DFT results

Nb3SeS (Cmcm) was studied in MACE-MPA-0 (machine-learned potential) (remark: doubtful: it includes the strain energy of another functional's geometry), where its formation energy equals -0.71 eV atom⁻¹. A neutral Ir-on-Ge antisite (site 3 of 3) in Ir5Ge7 (I4mm) (36-atom cell, Ge-rich) was studied in HSE (remark: doubtful: it includes the strain energy of another functional's geometry), where its E_f equals 2.45 eV. the yttrium palladium zinc germanide Y3PdZn3Ge2 (No. 189) was studied in r²SCAN+D3(BJ), where its volume equals 19.2 Å3/atom. A (001) slab of intermetallic Cu2In (No. 63) (6.4 Å thick layer) was studied in MACE-MPA-0 (machine-learned potential), where its γ_surf equals 0.75 J/m2. the lanthanum bismuth iron oxide LaBiFe2O6 (No. 155) was studied in HSE (remark: doubtful: it includes the strain energy of another functional's geometry), where its formation energy equals -2.03 eV atom⁻¹. In the lab, BaO3Zr (Pm-3m) shows a volume of 14.73 Å³/atom (diffraction). Within LDA, cubic perovskite BaO3Zr is found to have a volume of 14.3 Å3/atom. Within GGA-PBEsol, a (110) slab of intermetallic PdNiZnIn (No. 216) (6.5 Å thick layer) is found to have an electronic density of states near the Fermi level (within about 0.2 eV) of 0.497 states/eV per atom. Within r²SCAN, a (11-20) slab of lead selenide PbSe (No. 194) (8.4 Å thick layer) is found to have an average nearest-neighbor distance ⟨d_NN⟩ of 2.878 Å, a slab thickness d between the centres of the outermost atoms of 6.314 Å and a shortest interatomic distance of 2.866 Å.